First-principles data

Within GGA-PBEsol, Al3BN2P2 (space group P-4m2) is found to have a computed electronic band gap of 0.24 eV.
Within GGA-PBE, wurtzite AlAs (remark: doubtful) is found to have an effective mass of electrons of 0.19 m_0. As measured, AlAs (zincblende, F-43m) has an electron mass of 0.35 m_e (X minimum).
Within GW (G₀W₀@PBE), α-LiAlO2 (space group R-3m) (-4.5% [0001] uniaxial strain) is found to have a computed electronic band gap of 9.33 eV.
delafossite CuInO2 (space group R-3m) was studied in DFT-LDA, where its mean atomic volume equals 13.3 Å³ per atom. Experimentally, it has a volume of 13.60 Å³/atom (diffraction).
Within GGA-PBE, BaPb2As2 (space group P-3m1) (remark: without LO-TO splitting) is found to have a highest-frequency Γ mode without LO–TO splitting of 127 cm-1.
antifluorite Rb2S (at p = 2 GPa) was studied in r²SCAN, where its mean atomic volume equals 35.7 Å³ per atom. In the lab, Rb2S (Fm-3m) at ambient pressure shows a volume of 37.31 Å³/atom (diffraction).
Within PET-MAD-S 1.6+D3(BJ) (machine-learned potential), MgZnSe2 (space group P3m1) is found to have a minimum optical phonon frequency ω_min at the Γ point (imaginary modes negative) of 54.70 cm-1, an average lattice thermal conductivity at 300 K of 15.62 W/m-K, a lattice contribution to the thermal conductivity normal to the c axis at 300 K of 16.34 W/m-K, a lattice thermal conductivity κL along c at 300 K of 14.18 W/m-K and an orientation-averaged phonon thermal conductivity at 300 K for isotopically pure material of 16.81 W/m-K.
Within GGA-PBEsol, TiSi3C4 (space group P-4m2) is found to have a minimum optical phonon frequency ω_min at the Γ point (imaginary modes negative) of 175.4 cm-1.